Simulation summary

| Crystal | Symmetry | Case | Theory | Theoretical band gap [eV] | experiment |
|---|---|---|---|---|---|
| W2RuCo5 | Amm2 | ε_[010] = +3%, uniaxial | r2SCAN | 0.0 | - |
| C3ClN | P21/m | at 4.5 GPa | r2SCAN+D3(BJ) | 3.2 | - |
| beta-Lu2Si2O7 | - | under +2.25% shear between [001] and [010] | DD-RSH-CAM+SOC | 8.7 | unstrained Lu2Si2O7 (C2/m): optical gap 7.15 eV (10 K, exciton peak in synchrotron VUV luminescence excitation) |
| TaNb2MoW12 | Fmmm | at p = 12 GPa | HSE06 | 0.0 | - |
| Fr3CuAg2Bi2 | C2/m | C2/m order with 33% unlike pairs | HSE06 | 1.4 | - |
| Ba2Sc2O5 | Pbam | at p = 6 GPa | ωB97X | 9.2 | - |
| YAuTe2 | P-3m1 | - | HSE06 | 0.4 | - |
| palmierite-type Ba3Nb2O8 | R-3m | - | M08-SO | 8.2 | - |
| Sc2C | P-3m1 | at p = 16 GPa | HSE06 | 0.0 | - |
| Nb2WReTe8 | Pmm2 | - | HSE06 | 0.0 | - |
| VMnNi2 | I4/mmm | - | PBEsol+DMFT | 0.0 | - |
| InSbSe2 | C2/m | - | sX-LDA | 0.5 | - |
| Nb4AgAlC2 | P-6m2 | - | PBEsol | 0.0 | - |
| Mg2LiAlSe4 | I-42m | - | PBE0 | 4.5 | - |
| AgGe | P6/mmm | - | PBEsol | 0.0 | - |
| In3GaTeSe3 | R3m | ε_[11-20] = -0.8%, uniaxial | HSE06+D3 | 0.9 | - |